Computed values

compound & symmetry & case & measured & theory & result \\
\hline
rock-salt CaO & Fm-3m & +3% uniaxial strain along [001] & unstrained CaO (cubic, Fm-3m): density = 3.34 g/cm³ (298 K) & PBEsol & volumetric mass density 3.374 g/cm³; average nearest-neighbour interatomic distance 2.370 Å; min. Ca–1NN distance 2.370 Å; first-shell Ca bond distance (max.) 2.456 Å; avg. transverse strain ε$_T$ -0.578 % \\
CaLa & No. 123 & - & - & PBEsol & volumetric mass density 4.010 g/cm³; average nearest-neighbour interatomic distance 3.628 Å; Ca–neighbour distance averaged over the 12 closest atoms 3.749 Å; La–neighbour distance averaged over the 12 closest atoms 3.749 Å \\
B2 LiMg & - & - & - & PBEsol & volumetric mass density 1.306 g/cm³; average nearest-neighbour interatomic distance 2.955 Å; lattice constant a 3.412 Å; avg. NN distance at the Mg site (8 neighbors) 2.955 Å \\
zinc-blende ZnS & No. 216 & +3% equibiaxial strain in (001) & unstrained ZnS (zinc blende, F-43m): density = 4.1 g/cm³ (average for mineral) & PBEsol & volumetric mass density 4.119 g/cm³; average nearest-neighbour interatomic distance 2.339 Å; min. S–1NN distance 2.339 Å; first-shell S bond distance (max.) 2.339 Å; strain along the (001) plane normal -3.745 % \\
CdBeSSe & No. 160 & - & - & PBEsol & volumetric mass density 4.668 g/cm³; average nearest-neighbour interatomic distance 2.228 Å; lattice constant a 3.858 Å; lattice constant c 19.25 Å; avg. NN distance at the Be site (4 neighbors) 2.259 Å \\
TiMoC & No. 119 & - & - & PBEsol & volumetric mass density 6.827 g/cm³; average nearest-neighbour interatomic distance 2.032 Å; lattice constant a 4.226 Å; lattice constant c 8.488 Å; avg. NN distance at the Ti site (3 neighbors) 2.101 Å \\
LiTaF6 & R-3 & - & a = 5.32, c = 13.618 Å (299 K, synchrotron powder XRD) & PBEsol & volumetric mass density 4.262 g/cm³; average nearest-neighbour interatomic distance 1.924 Å; lattice constant a 5.473 Å; lattice constant c 13.60 Å; avg. NN distance at the Ta site (6 neighbors) 1.911 Å \\
SrCP$_2$ & No. 166 & - & - & r2SCAN & volumetric mass density 2.175 g/cm³; average nearest-neighbour interatomic distance 2.007 Å; lattice constant a 4.889 Å; lattice constant c 17.87 Å; mean first-shell distance at the P site 1.634 Å \\
NaAlSi & No. 216 & - & - & PBEsol & volumetric mass density 2.129 g/cm³; average nearest-neighbour interatomic distance 2.704 Å; lattice constant a 6.245 Å; avg. NN distance at the Na site (4 neighbors) 2.704 Å \\
LaRh$_2$B$_2$C & No. 139 & - & a = 3.896, c = 10.247 Å (polycrystal, powder X-ray diffraction) & r2SCAN & volumetric mass density 8.071 g/cm³; average nearest-neighbour interatomic distance 1.949 Å; lattice constant a 3.884 Å; lattice constant c 10.32 Å; avg. NN distance at the Rh site (4 neighbors) 2.221 Å \\
ordered Zn$_{0.75}$Cd$_{0.25}$Te & No. 215 & - & - & PBEsol & volumetric mass density 5.761 g/cm³; average nearest-neighbour interatomic distance 2.660 Å; lattice constant a 6.180 Å; Cd–neighbour distance averaged over the 4 closest atoms 2.780 Å; Zn–neighbour distance averaged over the 4 closest atoms 2.643 Å \\
IrPt & P-6m2 & - & - & PBEsol & volumetric mass density 22.00 g/cm³; average nearest-neighbour interatomic distance 2.741 Å; lattice constant a 2.741 Å; lattice constant c 4.494 Å; avg. NN distance at the Pt site (12 neighbors) 2.744 Å \\
MgZn$_2$Te$_3$ & No. 156 & - & - & PBEsol & volumetric mass density 5.016 g/cm³; average nearest-neighbour interatomic distance 2.652 Å; lattice constant a 4.364 Å; lattice constant c 10.80 Å; avg. NN distance at the Zn site (4 neighbors) 2.650 Å \\
KAuTe & No. 194 & - & a = 4.646, c = 9.744 Å (InNi2 (filled NiAs) type) & PBEsol & volumetric mass density 6.552 g/cm³; average nearest-neighbour interatomic distance 3.008 Å; lattice constant a 4.665 Å; lattice constant c 9.781 Å; avg. NN distance at the K site (12 neighbors) 3.638 Å \\
antifluorite Na2S & Fm-3m & -1% biaxial strain in the (001) plane & unstrained Na2S (Fm-3m): density = 1.856 g/cm³ (293 K) & PBEsol & volumetric mass density 1.917 g/cm³; average nearest-neighbour interatomic distance 2.800 Å; min. S–1NN distance 2.800 Å; first-shell S bond distance (max.) 2.800 Å; strain along the (001) plane normal 0.614 % \\
CsCl-type PdMg & No. 221 & - & a = 3.12 Å (B2) & PBEsol & volumetric mass density 6.981 g/cm³; average nearest-neighbour interatomic distance 2.723 Å; lattice constant a 3.145 Å; avg. NN distance at the Mg site (8 neighbors) 2.723 Å \\
fcc calcium & - & -4.5% equibiaxial strain in (001) & unstrained Ca (α fcc, Fm-3m): density = 1550 kg/m³ (298 K) & PBEsol & volumetric mass density 1.712 g/cm³; average nearest-neighbour interatomic distance 3.684 Å; min. Ca–1NN distance 3.684 Å; first-shell Ca bond distance (max.) 3.872 Å; strain along the (001) plane normal 5.033 % \\
zinc-blende SiGe & F-43m & +0.5% biaxial strain in the (001) plane & - & PBEsol & volumetric mass density 3.915 g/cm³; average nearest-neighbour interatomic distance 2.403 Å; min. Ge–1NN distance 2.403 Å; first-shell Ge bond distance (max.) 2.403 Å; strain along the (001) plane normal -0.379 % \\
NbP & P-6m2 & - & NbP (β, I41md): density = 6.48 g/cm³ & PBEsol & volumetric mass density 6.598 g/cm³; average nearest-neighbour interatomic distance 2.524 Å; lattice constant a 3.292 Å; lattice constant c 3.321 Å; avg. NN distance at the Nb site (6 neighbors) 2.524 Å \\
GaAlSb2 & P-4m2 & - & - & PBEsol & volumetric mass density 4.874 g/cm³; average nearest-neighbour interatomic distance 2.657 Å; lattice constant a 4.347 Å; lattice constant c 6.134 Å; avg. NN distance at the Sb site (4 neighbors) 2.660 Å \\
cubic rubidium selenide & - & - & density = 3.22 g/cm³ (cubic, 298 K), a = 8.01 Å (cubic) & PBEsol & volumetric mass density 3.305 g/cm³; average nearest-neighbour interatomic distance 3.442 Å; lattice constant a 7.949 Å; avg. NN distance at the Rb site (4 neighbors) 3.442 Å \\
B2 CoGa & - & - & a = 2.883 Å (diffraction) & PBEsol & volumetric mass density 9.328 g/cm³; average nearest-neighbour interatomic distance 2.459 Å; lattice constant a 2.840 Å; avg. NN distance at the Ga site (8 neighbors) 2.459 Å \\
rock-salt strontium telluride & No. 225 & - & density = 4.83 g/cm³ (rock-salt), a = 6.65 Å (rock salt) & PBEsol & volumetric mass density 4.958 g/cm³; average nearest-neighbour interatomic distance 3.303 Å; lattice constant a 6.606 Å; avg. NN distance at the Te site (6 neighbors) 3.303 Å \\
PdNiSi4 & R-3m & - & - & r2SCAN & volumetric mass density 5.285 g/cm³; average nearest-neighbour interatomic distance 2.365 Å; lattice constant a 3.929 Å; lattice constant c 19.56 Å; avg. NN distance at the Pd site (8 neighbors) 2.470 Å \\
beta-WB & Cmcm & - & density = 16 g/cm³ (β), a = 3.135, b = 8.454, c = 3.066 Å (on the paper's own axes) & PBEsol & volumetric mass density 15.75 g/cm³; average nearest-neighbour interatomic distance 2.087 Å; lattice constant a 3.151 Å; lattice parameter b 8.440 Å; lattice constant c 3.087 Å; avg. NN distance at the W site (7 neighbors) 2.348 Å \\
NiCuAl$_2$ & No. 123 & - & - & PBEsol & volumetric mass density 5.977 g/cm³; average nearest-neighbour interatomic distance 2.515 Å; lattice constant a 4.114 Å; lattice constant c 2.892 Å; avg. NN distance at the Ni site (12 neighbors) 2.643 Å \\
CsCl-type PdCa & No. 221 & - & a = 3.518 Å (cP2) & PBEsol & volumetric mass density 5.831 g/cm³; average nearest-neighbour interatomic distance 3.004 Å; lattice constant a 3.468 Å; avg. NN distance at the Ca site (8 neighbors) 3.004 Å \\
B1 lanthanum monosulfide & - & -1.6% equibiaxial strain in (001) & unstrained LaS (cubic, Fm-3m): density = 5.75 g/cm³ & PBEsol & volumetric mass density 5.974 g/cm³; average nearest-neighbour interatomic distance 2.856 Å; min. S–1NN distance 2.856 Å; first-shell S bond distance (max.) 2.912 Å; strain along the (001) plane normal 0.328 % \\
W$_7$Ti & No. 200 & - & - & PBEsol & volumetric mass density 17.44 g/cm³; average nearest-neighbour interatomic distance 2.584 Å; lattice constant a 5.028 Å; avg. NN distance at the Ti site (12 neighbors) 2.809 Å \\
TiPtSi & No. 216 & - & - & PBEsol & volumetric mass density 9.052 g/cm³; average nearest-neighbour interatomic distance 2.528 Å; lattice constant a 5.837 Å; avg. NN distance at the Ti site (4 neighbors) 2.528 Å \\
Cu$_3$Sn & No. 194 & - & Cu3Sn (phase not stated): density = 8.9 g/cm³ (298 K) & PBEsol & volumetric mass density 9.284 g/cm³; average nearest-neighbour interatomic distance 2.601 Å; lattice constant a 5.492 Å; lattice constant c 4.236 Å; avg. NN distance at the Cu site (12 neighbors) 2.686 Å \\
ordered InP$_{0.5}$As$_{0.5}$ & No. 156 & - & - & PBEsol & volumetric mass density 5.203 g/cm³; average nearest-neighbour interatomic distance 2.572 Å; lattice constant a 4.222 Å; lattice constant c 6.939 Å; avg. NN distance at the In site (4 neighbors) 2.591 Å \\